Computed values

Within r2SCAN meta-GGA, the (100) Ba2TaS2Se2 surface in I4/mmm, no. 139 (7.2-Å-thick slab) is found to have a ⟨dNN⟩ of 2.691 Å, a slab thickness between the outermost nuclei of 5.097 Å and a minimum interatomic distance of 2.254 Å. Within r2SCAN meta-GGA, Sc3Ru2IrAl3 in P-62m, no. 189 is found to have a V/N of 16.9 Å^3/atom. Within r²SCAN+rVV10, Ti4V2C3N3 in P3m1, no. 156 is found to have a D(E) averaged from about 0.4 eV below to about 0.4 eV above EF of 0.424 states/eV per atom. Within r2SCAN meta-GGA, the (11-20) Sr2AuN surface in R-3m, no. 166 (5.7-Å-thick slab) is found to have an ionization potential (IP) of 2.73 eV. Within r²SCAN-L, a Zn substitutional on Si in A15 W3Si (site fraction 1/8) (remark: doubtful: it includes the strain energy of another functional's geometry) is found to have an energy of substitution of 0.41 eV. A neutral Te-on-Hg antisite (site 3 of 3) in MgHg3Zn2Te6 in P3m1 (36-atom cell) was studied in DFT (PBEsol), where its mean radial shift ⟨Δr⟩ of the defect's first neighbours (negative if inward) equals 0.140 Å and its largest displacement of a host atom equals 0.633 Å. Within PET-MAD-S 1.6 (machine-learned potential), Ge11C in C2 is found to have a bulk elastic modulus of 63 GPa. Within DFT (PBEsol), an Al substitutional on Sn in L12 Ni3Sn in Pm-3m, no. 221 (site fraction 1/8) is found to have a D(E) averaged from about 0.4 eV below to about 0.4 eV above EF of 0.919 states/eV per atom. Neutral N in an interstitial position in Ta5Cu4Ge4 in P-1, no. 2 (26-atom supercell, referenced to the pure elements) was studied in r2SCAN meta-GGA, where its formation energy E_f equals -0.39 eV. ScInAlN3 in C2/c, no. 15 was studied in r2SCAN meta-GGA, where its lattice parameter a equals 5.454 Å, its lattice constant b equals 9.355 Å, its cell parameter along the c axis equals 5.397 Å, its density equals 5.842 g/cm3, its ⟨dNN⟩ equals 2.124 Å and its lattice parameter β (conventional cell) equals 109.2 degrees. the (100) ScRhCu2 surface in I4/mmm, no. 139 (7.3-Å-thick slab) was studied in PET-OMAD-S (machine-learned potential), where its surface energy equals 1.88 J/m². Within HSE06 hybrid DFT, B3 MgS is found to have a V/N of 22.7 Å^3/atom. Experiment gives MgS (Fm-3m) a volume of 17.61 Å³/atom (diffraction). Within r2SCAN meta-GGA, La3Au3Al5Ga in Cm, no. 8 is found to have an enthalpy of formation of -0.68 eV atom⁻¹. Within SOGGA11, Sr2Nb2O7 in Cmc2_1, no. 36 is found to have an average electron effective mass of 1.06 m0. Within DFT-LDA, PtAg5 in P4/mmm, no. 123 is found to have a D(E) averaged from about 0.4 eV below to about 0.4 eV above EF of 0.393 states/eV per atom. Within HSE06 hybrid DFT, a Pt substitutional on Cu (site 3 of 5) in LaCu10In in Pmmm, no. 47 (site fraction 1/20) is found to have a D(E) averaged from about 0.4 eV below to about 0.4 eV above EF of 0.327 states/eV per atom. A Bi substitutional on Y (site 2 of 2) in Y2MnSnO6 in R3, no. 146 (site fraction 1/8) was studied in r2SCAN meta-GGA, where its theoretical largest eigenvalue gap in the neighborhood of the Fermi level equals 1.923 eV and its theoretical HOMO-LUMO gap equals 1.923 eV. Neutral H in an interstitial position in Mg14YSc in P4/mmm, no. 123 (64-atom supercell) was studied in EV93, where its D(E) averaged from about 0.4 eV below to about 0.4 eV above EF equals 0.507 states/eV per atom. HfTa2Nb2C5 in C2/m, no. 12 was studied in r2SCAN meta-GGA, where its lattice parameter a equals 10.06 Å, its lattice constant b equals 4.503 Å, its cell parameter along the c axis equals 7.115 Å, its density equals 11.45 g/cm3, its ⟨dNN⟩ equals 2.237 Å and its lattice parameter β (conventional cell) equals 135.0 degrees. SrRh2SiAs in I4mm was studied in r²SCAN+SOC, where its D(E) averaged from about 0.4 eV below to about 0.4 eV above EF equals 0.509 states/eV per atom. CuAgIn2Sn2Se8 in Imm2 was studied in r2SCAN meta-GGA, where its enthalpy of formation equals -0.48 eV atom⁻¹. Within GAM, Ba3Mo2O9 in R-3c, no. 167 is found to have a hole effective mass mh* harmonically averaged over directions of 7.446 m0. AlB2 in P6/mmm, no. 191 was studied in SCAN, where its D(E) averaged from about 0.4 eV below to about 0.4 eV above EF equals 0.125 states/eV per atom. Within DFT-LDA, Ni3Sb2As2 in P21/c is found to have a D(E) averaged from about 0.4 eV below to about 0.4 eV above EF of 0.526 states/eV per atom. A (100) slab of Mn4GaAl (thickness ≈ 8 Å, indexed as {110} in the underlying tetragonal cell, Cd substituted for the outermost Al) was studied in DFT (PBEsol) (remark: doubtful), where its D(E) averaged from about 0.2 eV below to about 0.2 eV above EF equals 0.756 states/eV per atom and its maximum site-projected spin moment equals 1.592 Bohr magnetons. Ti2Nb2CN3 in P4mm, no. 99 was studied in PBEsol+DMFT, where its long-time d-shell moment in the paramagnet (maximum over sites) equals 0.120 Bohr magnetons, its maximum instantaneous local moment of a d shell equals 1.636 Bohr magnetons and its quasiparticle mass enhancement factor m*/mb equals 1.145. Neutral H in an interstitial position in AuAg14Zn in Amm2, no. 38 (32-atom supercell) was studied in DFT-LDA, where its D(E) averaged from about 0.4 eV below to about 0.4 eV above EF equals 0.251 states/eV per atom. Fe substituting for Nb in 2H-NbSe2 in P63/mmc (1 in 8) was studied in PBEsol+SOC, where its D(E) averaged from about 0.4 eV below to about 0.4 eV above EF equals 0.559 states/eV per atom, its total spin moment per cell equals 0.126 Bohr magnetons and its maximum site-projected spin moment equals 0.024 Bohr magnetons. Sc2Ir in Fd-3m, no. 227 was studied in optB86b-vdW, where its D(E) averaged from about 0.4 eV below to about 0.4 eV above EF equals 0.806 states/eV per atom. The (100) surface of Ca2Pd3 in P4/mbm (10.5 Å film) was studied in HISS, where its electron work function equals 2.95 eV. HfZr2N in R-3m, no. 166 was studied in PET-OMat-S (machine-learned potential), where its modulus of rigidity (Hill average) equals 49.59 GPa, its Young's modulus (Voigt–Reuss–Hill average) equals 130.5 GPa, its elastic tensor component C11 equals 237.4 GPa, its elastic tensor component C12 equals 72.42 GPa, its elastic tensor component C13 equals 60.05 GPa and its elastic tensor component C33 equals 209.0 GPa. A Br substitutional on S in Ag2HgSiSSe3 in Cm, no. 8 (site fraction 1/4) was studied in SCAN+rVV10 (remark: doubtful: it includes the strain energy of another functional's geometry), where its energy of substitution equals 0.53 eV.